DFT results

tetragonal KCdCl2Br (space group P4/mmm) by HSE06 hybrid DFT → calculated direct band gap 3.343 eV, modulus of rigidity (Hill average) 12.92 GPa, Hill Young's modulus E_H 34.04 GPa, elastic modulus C11 58.78 GPa, elastic modulus C12 19.35 GPa, elastic modulus C13 17.81 GPa
triclinic CsH5P2O8 (space group P-1), under biaxial strain of +3% in the (100) plane by PBEsol0 → calculated direct band gap 8.262 eV
trigonal GaBN2 (space group P3m1), under biaxial strain of +2% in the (0001) plane by QSGW → calculated direct band gap 5.543 eV
orthorhombic B3Al4As6P (space group Imm2) by HSE06 hybrid DFT → calculated direct band gap 1.087 eV
orthorhombic Ba2TiOS3 (space group Immm), constrained to the Ba2HfOS3 lattice by HSE06 hybrid DFT → calculated direct band gap 1.794 eV
TlKS (space group Pnma) by HSE06 hybrid DFT → calculated direct band gap 2.029 eV, hole effective mass m_h* harmonically averaged over directions 1.851 mₑ
Rb4CuAu3O8 (space group Cm), at 0.5 GPa by HSE06 hybrid DFT (remark: doubtful: two programs disagree under PBEsol) → calculated direct band gap 2.460 eV
orthorhombic Zn4SSe3 (space group Amm2) by HSE06 hybrid DFT → calculated direct band gap 2.528 eV
triclinic CaTiSiGeO7 (space group P1), constrained to the CaZrSiGeO7 lattice by vdW-DF-C09 → calculated direct band gap 2.839 eV
orthorhombic C12H4N4S3 (space group Pna21), at 4.5 GPa by r2SCAN+rVV10 → calculated direct band gap 1.213 eV
triclinic C6H6In2F2Se4 (space group P-1), at 1 GPa by SCAN+rVV10 → calculated direct band gap 3.140 eV
monoclinic WMoS4 (space group Cm) by r2SCAN+D3(BJ) → calculated direct band gap 1.776 eV; vs experiment: WMoS4 (alloy, P63/mmc): smallest direct gap 1.85 eV (photoluminescence)
rhombohedral Sr8SnPbO12 (space group R-3) by DD-r2SCANH → calculated direct band gap 4.879 eV, median optical transition energy 11.07 eV
tetragonal Ba5As2OTe (space group P4/mmm), constrained to the Ba5Sb2OTe lattice by MN12-SX → calculated direct band gap 0.989 eV
Na2SrSe2 (space group P-3m1), -1% biaxial strain in the (11-20) plane by r2SCAN0 → calculated direct band gap 4.373 eV
orthorhombic Ag2Se (space group Cmcm) by MS-PBEl → calculated direct band gap 0.616 eV; vs experiment: Ag2Se (β, orthorhombic, P212121): band gap 0.15 eV (bulk)
trigonal BaPb2Te3 (space group P-3m1) by evGW0@PBEsol → calculated direct band gap 1.755 eV, median optical transition energy 3.361 eV
monoclinic Cd2TaN3 (space group C2/m), +1.6% uniaxial deformation along [100] by M05 → calculated direct band gap 2.973 eV
Al5NPAs3 (space group R3m), at 1.5 GPa by r2SCAN meta-GGA → calculated direct band gap 0.349 eV
orthorhombic BaPbSn2O6 (space group Pmm2), under biaxial strain of -4.5% in the (010) plane by DFT (PBEsol) → calculated direct band gap 2.368 eV
rhombohedral LiIrSn2O6 (space group R3) by HISS → calculated direct band gap 3.108 eV
trigonal Zn6STe5 (space group P3m1), under biaxial strain of +1.5% in the (10-10) plane by GW (G0W0 from PBEsol) → calculated direct band gap 1.167 eV
rhombohedral Sc2Se2S (space group R3m) by sX-LDA → calculated direct band gap 2.708 eV, hole effective mass m_h* harmonically averaged over directions 0.785 mₑ
rhombohedral BN, at 4.5 GPa by B3LYP → calculated direct band gap 6.522 eV; vs experiment: BN (hexagonal (h-BN), P63/mmc): smallest direct gap 6.4 eV (film, 300 K, photocurrent spectroscopy)
monoclinic Rb2SrZn2S4 (space group C2/m), constrained to the Rb2CaZn2S4 lattice by revM11 → calculated direct band gap 8.374 eV
triclinic C14H14N4O6 (space group P-1), -1.2% uniaxial deformation along [010] by RS-DDH → calculated direct band gap 5.232 eV
LiBi2NbSe6 (space group C2/m) by DFT (PBEsol) → calculated direct band gap 0.311 eV
triclinic C23H25NO4 (space group P-1), at 2 GPa by DFT-LDA → calculated direct band gap 1.703 eV
rhombohedral LuZnPO (space group R-3m) by HSE06 hybrid DFT → calculated direct band gap 1.873 eV
monoclinic Ba3Bi2P4 (space group C2/c) by B1WC → calculated direct band gap 1.380 eV
orthorhombic InAl3P4 (space group Amm2), under biaxial strain of -1% in the (100) plane by evGW0@PBEsol → calculated direct band gap 2.179 eV
trigonal HgMgTe2 (space group P3m1) by LC-ωPBE → calculated direct band gap 5.174 eV, median optical transition energy 9.287 eV